In3GaN3As (P3m1, No. 156), [0001]–[11-20] shear strain: +4.5% by GFN1-xTB (tight binding) (remark: without LO-TO splitting) → top zone-centre optical mode 449 cm-1
lanthanum scandium aluminum oxide La2ScAlO6 (P4/mmm, No. 123), under 5 GPa by r2SCAN (remark: without LO-TO splitting) → top zone-centre optical mode 789 cm-1
GeSi3 (Fmm2), -0.5% uniaxial strain along [001] by PBEsol (remark: without LO-TO splitting) → top zone-centre optical mode 501 cm-1; vs measured: Si0.75Ge0.25 (diamond-type random alloy, Fd-3m): highest zone-centre phonon 502 cm⁻¹ (film, 300 K, Raman scattering)
hafnium zirconium oxide HfZr2O6 (C2, No. 5), at the lattice parameters of HfTi2O6 by PBEsol (remark: without LO-TO splitting) → top zone-centre optical mode 905 cm-1
alpha-quartz silica (P3_121, No. 152) by LDA (remark: without LO-TO splitting) → top zone-centre optical mode 1121 cm-1; vs measured: highest zone-centre phonon 1157 cm⁻¹ (1.5 K, infrared reflectivity fit)
Rh-Cu-Al compound RhCu3Al8 (C2, No. 5) by MACE-MPA-0 (machine-learned potential) (remark: without LO-TO splitting) → top zone-centre optical mode 335 cm-1
Ga3AlSbAs3 (Cm, No. 8) by GFN1-xTB (tight binding) (remark: without LO-TO splitting) → top zone-centre optical mode 316 cm-1
LiCoSc2 (Fm-3m) by SevenNet-0 (machine-learned potential) (remark: without LO-TO splitting) → top zone-centre optical mode 375 cm-1